Calculated properties

- trigonal Nb4Ti3Mo2 (space group P-3m1): PBEsol (remark: doubtful) resistivity at 300 K 56.1 μΩ cm
- tetragonal CaZnGa3 (space group I-4m2): PBEsol resistivity at 300 K 13.1 μΩ cm
- tetragonal ordered ZrAl0.5In0.5 (space group I4/mmm): PBEsol resistivity at 300 K 21.7 μΩ cm
- orthorhombic Ti4C3N (space group Cmmm): r²SCAN resistivity at 300 K 13.3 μΩ cm
- tetragonal CaZn2Al2 (space group I4/mmm): r²SCAN resistivity at 300 K 8.6 μΩ cm
- orthorhombic TiW2NbSi4 (space group Pmm2): PBEsol resistivity at 300 K 24.7 μΩ cm
- tetragonal Sr4MgAg (space group P4/mmm): PBEsol resistivity at 300 K 27.9 μΩ cm
- hexagonal TiNbCAs (space group P63mc): r²SCAN resistivity at 300 K 26.9 μΩ cm
- tetragonal YPtGe3 (space group I4mm): r²SCAN resistivity at 300 K 37.6 μΩ cm
- monoclinic Cu3Al5 (space group P2/m): r²SCAN resistivity at 300 K 6.2 μΩ cm
- hexagonal NbPtSi (space group P63mc): PBEsol resistivity at 300 K 83.5 μΩ cm
- rhombohedral TiZr5C3 (space group R3), at the lattice parameters of TiTa5C3: PBEsol resistivity at 300 K 46.4 μΩ cm
- hexagonal ZrNiZnAl (space group P-6m2): r²SCAN resistivity at 300 K 37.2 μΩ cm
- TiPd6In (space group P4/mmm): PBEsol resistivity at 300 K 17.4 μΩ cm
- tetragonal CaLuS2 (space group P4/mmm): PBEsol resistivity at 300 K 16.7 μΩ cm
- hexagonal BaZn5 (space group P6/mmm): PBEsol resistivity at 300 K 27.0 μΩ cm
- hexagonal HfNbCS (space group P-6m2): PBEsol resistivity at 300 K 27.5 μΩ cm
- orthorhombic TiNbGe4 (space group F222): r²SCAN resistivity at 300 K 22.8 μΩ cm
- rhombohedral niobium indium carbide (space group R3m): PBEsol resistivity at 300 K 18.1 μΩ cm
- orthorhombic Ti4W3Al (space group Pmmm): r²SCAN resistivity at 300 K 43.2 μΩ cm
- Sc3ZnC (space group P63/m), on the lattice of Sc3ZnO: PBEsol resistivity at 300 K 89.7 μΩ cm
- AlB2-type scandium diboride (space group P6/mmm): r²SCAN resistivity at 300 K 8.7 μΩ cm [experiment: resistivity = 15 μΩ cm (295 K)]
- tetragonal NbTi3C2N2 (space group I4/mmm), at the lattice parameters of HfTi3C2N2: PBEsol resistivity at 300 K 24.4 μΩ cm
- MgZnSi (space group P-62m): r²SCAN resistivity at 300 K 15.5 μΩ cm